| Compound | Symmetry | System | Method | Theoretical Eg (direct) [eV] | expt. |
|---|---|---|---|---|---|
| monoclinic MgZnO2 | Cm, no. 8 | +2% biaxial strain in (100), no Poisson relaxation | PBEsol | 1.829 | MgZnO2 (alloy, P63mc): band gap = 4.5 eV (film) |
| wurtzite aluminum arsenide | - | biaxially strained by +3% in the (0001) plane | GW (G0W0 from PBE) | 1.833 | unstrained AlAs (zincblende, F-43m): smallest direct gap = 3.03 eV (300 K, excitonic gap, photoluminescence) |
| aluminum phosphate tridymite | P6_3mc, no. 186 | - | HSE03 | 6.758 | - |
| rhombohedral bismuth indate (BiInO3) | R32, no. 155 | under +2.25% shear between [1-100] and [11-20] | PBE0@PBE | 3.514 | - |
| Hf3TiO8 | P-43m | - | B3LYP | 5.448 | - |
| monoclinic Ge3Si3N8 | C2, no. 5 | under uniaxial strain of -2% in the [001] direction | HSE06@PBE | 4.600 | - |
| orthorhombic CsLuTi2O6 | Amm2, no. 38 | pressure: 3 GPa | HSE06 | 4.408 | - |
| 4H-silicon carbide | - | biaxially strained by +1.6% in the (0001) plane | GFN1-xTB (tight binding) | 3.136 | unstrained SiC (cubic, F-43m): smallest direct gap = 6.0 eV (300 K) |
| tetragonal yttrium tantalate (YTaO4) | P-4m2, no. 115 | - | LDA | 2.812 | YTaO4 (C2/c): band gap = 5.0 eV (transmittance) |
| monoclinic Sc3Zn2CdGa3O12 | Cm, no. 8 | under uniaxial strain of -3% in the [010] direction | HSE06 | 3.867 | - |
| monoclinic zirconium titanate (ZrTiO4) | P2_1/m, no. 11 | - | PBE0 | 5.158 | ZrTiO4 (alloy, Pbcn): band gap = 3.65 eV (diffuse reflectance at room temperature) |
| cesium silver bismuth chloride double perovskite | Fm-3m, no. 225 | -3.6% biaxial strain in (111), no Poisson relaxation | GLLB-SC | 4.098 | - |
| InI | Cmcm | - | HSE06@PBE | 1.815 | - |
| CaNb2O6 | P42/mnm | - | PBE | 2.067 | - |
| 10H-zinc sulfide | P6_3mc, no. 186 | - | GLLB-SC | 3.490 | ZnS (sphalerite, F-43m): band gap = 3.6 eV |
| Na3Sb | Fm-3m | on the lattice of Na3As | revPBE | 1.250 | unstrained Na3Sb (α, P63/mmc): band gap = 1.1 eV |
| orthorhombic HfZrSi2O8 | Pmmm, no. 47 | in the unit cell of HfTiSi2O8 | PBE | 1.940 | - |
| trigonal Zn8S4Se3Te | P3m1, no. 156 | - | B3LYP | 1.564 | - |
| SnGe3S2Se2 | Pm | +2.4% uniaxial strain along [010] | PBEsol | 0.836 | - |
| rhombohedral MgZn4O5 | R3m, no. 160 | - | LDA | 0.878 | Zn0.8Mg0.2O (alloy, Fm-3m): smallest direct gap = 4.73 eV (film, abstract says band gap) |
| rhombohedral silver cobalt oxide (AgCoO2) | R-3m, no. 166 | in the unit cell of NaCoO2 | WC | 0.336 | - |
| cubic perovskite cesium tin fluoride | - | - | PBEsol | 1.340 | - |
| rhombohedral bismuth telluride (Bi2Te3) | R-3m, no. 166 | +1% biaxial strain in (0001), no Poisson relaxation | r2SCAN | 0.421 | unstrained Bi2Te3 (R-3m): smallest direct gap = 0.18 eV |
| CdB2HfO6 | R-3 | - | PBE | 4.564 | - |